{"compound": "Sn₃As₂S₆", "space_group": "P-3", "method": "r2SCAN", "incompressibility [GPa]": 33}
{"compound": "magnesium cadmium zinc oxide (MgCd₃Zn₂O₆)", "space_group": "P3m1", "method": "r2SCAN", "effective mass of electrons [m0]": 0.16}
{"compound": "Mg₃Pd₂AuGa₃ intermetallic", "space_group": "P-62m", "method": "AM05", "formation enthalpy [eV per atom]": -0.5}
{"compound": "lead hafnium oxide (PbHfO₃)", "space_group": "R-3", "method": "PBEsol", "low-frequency dielectric constant": 17, "experimental value": "PbHfO3 (Pbam): static permittivity 120 (powder, dielectric measurement at room temperature)"}
{"compound": "zinc hafnium oxide (Zn₂HfO₄)", "space_group": "Imma", "method": "HISS", "calculated minimum direct band gap [eV]": 5.372, "harmonic average of the effective mass of holes over crystal directions [m0]": 1.326, "Voigt–Reuss–Hill shear modulus [GPa]": 69.20, "E_VRH [GPa]": 182.8, "ν_VRH": 0.321, "vL (polycrystal) [km/s]": 5.881}
{"compound": "Sr2InRh3O8", "space_group": "R3m", "method": "LDA", "calculated Eg [eV]": 1.1}
{"compound": "Ba₄BiSb₃O₁₀", "space_group": "P1", "method": "r2SCAN", "lowest optical phonon frequency at Γ (imaginary shown as negative) [1/cm]": 37.70, "ε∞ (isotropic average)": 4.561, "polarization-averaged long-wavelength refractive index": 2.136}
{"compound": "scandium tungsten nitride (ScWN₃)", "space_group": "Pmc2₁", "method": "r2SCAN", "remark": "without LO-TO splitting", "maximum zone-center phonon frequency (no LO-TO splitting) [1/cm]": 936}
{"compound": "In₂BBi₃", "space_group": "Cm", "method": "PBEsol", "average DOS within approximately ±0.2 eV of the Fermi level [states/eV per atom]": 0.468}
{"compound": "Zr2SSe2Te", "space_group": "Pm", "system": "+0.8% uniaxial strain along [001]", "method": "rVV10", "remark": "without LO-TO splitting", "maximum zone-center phonon frequency (no LO-TO splitting) [1/cm]": 282}
{"compound": "La₂Ge₂Se", "space_group": "R-3m", "system": "+0.75% shear strain between [0001] and [11-20]", "method": "r2SCAN", "lowest optical phonon frequency at Γ (imaginary shown as negative) [1/cm]": 86.69}
{"compound": "gallium aluminum nitride (GaAl₄N₅)", "space_group": "Imm2", "method": "r2SCAN", "remark": "doubtful", "harmonic average of the effective mass of holes over crystal directions [m0]": 0.894}
{"compound": "copper bismuth oxide (CuBiO₂)", "space_group": "C2/m", "method": "r2SCAN", "effective mass of electrons [m0]": 0.38}
{"compound": "KNaMg2Bi2", "space_group": "P4mm", "method": "r2SCANh", "calculated Eg [eV]": 1.1}
{"compound": "Ba2AlTaO6", "space_group": "Fm-3m", "system": "+1.5% uniaxial strain along [001], other dimensions held", "method": "r2SCAN", "average nearest-neighbor distance ⟨dNN⟩ [Å]": 2.155, "shortest Ta nearest-neighbour distance [Å]": 2.017, "d_max from Ta to its first coordination shell [Å]": 2.024}
{"compound": "BeAg₂I₃Br", "space_group": "Cm", "method": "PBEsol", "formation enthalpy [eV per atom]": -0.6}